Computed values

At the PET-OMat-S (machine-learned potential) level, HfTa2MoO6 (space group R3, rhombohedral) shows an average volume per atom of 12.1 A^3/atom.
According to r²SCAN, Hf3Mn2Pd (space group P4/mmm, tetragonal) has an average volume per atom of 16.3 A^3/atom.
According to r2SCAN+D3(BJ)-ATM, Zr4InB2S (space group P-6m2, hexagonal) has an average volume per atom of 18.0 A^3/atom.
According to r²SCAN, CsLiSnBr2Cl4 (space group C2, monoclinic) has an average volume per atom of 33.9 A^3/atom.
At the r2SCAN+SOC level, TiHg2Cu3 (space group P-3m1, trigonal) shows an average volume per atom of 15.2 A^3/atom.
At the PET-MAD-S 1.6 (machine-learned potential) level, L12 ZrRh3 (space group Pm-3m) shows an average volume per atom of 15.2 A^3/atom. When it is measured, the volume is 15.14 Å³/atom (diffraction).
At the SOGGA level, LaRhAs (space group I41md) shows an average volume per atom of 21.1 A^3/atom. As measured, LaRhAs (I41md) has a volume of 21.84 Å³/atom (diffraction).
At the PET-MAD-S 1.6 (machine-learned potential) level, VCrB2 (space group Amm2, orthorhombic) (10 GPa) shows an average volume per atom of 8.3 A^3/atom.
According to r²SCAN, CaCuP (space group P63/mmc, hexagonal) has an average volume per atom of 18.3 A^3/atom.
According to LDA, CrB-type CaSi has an average volume per atom of 22.3 A^3/atom. In the lab, it shows a volume of 24.22 Å³/atom (diffraction).
According to r²SCAN, Ti6AuPd (space group Pm-3, cubic) has an average volume per atom of 16.2 A^3/atom.
According to PET-OMat-S (machine-learned potential), Ga4AlInN4SbP (space group Cm, monoclinic) has an average volume per atom of 15.8 A^3/atom.
According to PBEsol, CrSb2 (space group I4/mcm, tetragonal) has an average volume per atom of 19.4 A^3/atom. In experiments on CrSb2 (Pnnm), the volume is 22.59 Å³/atom (diffraction).
According to r²SCAN, BaCN2 (space group R-3m, rhombohedral) ((0001) plane strained biaxially by +0.5%) has an average volume per atom of 20.6 A^3/atom.
According to OFR2, Nb3Ir (space group Pm-3n, cubic) has an average volume per atom of 16.8 A^3/atom. As measured, Nb3Ir (Pm-3n) has a volume of 16.92 Å³/atom (diffraction).
According to r2SCAN+D3(BJ), Sn2TiSe4S2 (space group C2/m, monoclinic) has an average volume per atom of 24.1 A^3/atom.
At the HSE12 level, Zn2La2CuAgP4 (space group Cm, monoclinic) shows an average volume per atom of 20.3 A^3/atom.
At the r²SCAN level, Zn2TeSe (space group Cm) (+2.4% biaxial strain in the (001) plane) shows an average volume per atom of 30.6 A^3/atom.
At the r2SCAN+D3(BJ)-ATM+SOC level, ZrTe2 (space group R-3m, rhombohedral) (4.5 GPa) shows an average volume per atom of 28.4 A^3/atom.
At the LDA level, Ta3Cr (space group P4/mmm) shows an average volume per atom of 15.6 A^3/atom.
According to r²SCAN, spinel ZnGa2O4 (space group Fd-3m, cubic) (6 GPa) has an average volume per atom of 10.1 A^3/atom.
According to N12, Mo2Al (space group Fmmm, orthorhombic) has an average volume per atom of 15.1 A^3/atom.
According to r²SCAN, NbTaAl6 (space group C2/m, monoclinic) has an average volume per atom of 15.7 A^3/atom.
At the PET-MAD-S 1.6 (machine-learned potential) level, SrS2 (space group I4/mcm) (at 4.5 GPa) shows an average volume per atom of 22.4 A^3/atom.
At the optB88-vdW level, NiAs-type SnCu shows an average volume per atom of 20.5 A^3/atom. Measurements on it find a volume of 19.33 Å³/atom (diffraction).
At the PBEsol level, In2Ga4PAs5 (space group P3m1, trigonal) shows an average volume per atom of 24.0 A^3/atom.
According to LDA, MgGeS2 (space group P63mc, hexagonal) has an average volume per atom of 21.5 A^3/atom.
At the MS0 level, GaB2P2Sb (space group P3m1, trigonal) shows an average volume per atom of 16.6 A^3/atom.
According to r²SCAN, ZrIrP (space group F-43m) has an average volume per atom of 18.1 A^3/atom.
At the PBEsol level, Ga2STe2 (space group Imm2, orthorhombic) (6 GPa) shows an average volume per atom of 24.1 A^3/atom.
At the PET-OMAD-S (machine-learned potential) level, YBS3 (space group C2/m, monoclinic) shows an average volume per atom of 17.5 A^3/atom.
According to PET-OMat-S+D3(BJ) (machine-learned potential), Cs2BaSrCl6 (space group P4/m, tetragonal) has an average volume per atom of 37.6 A^3/atom.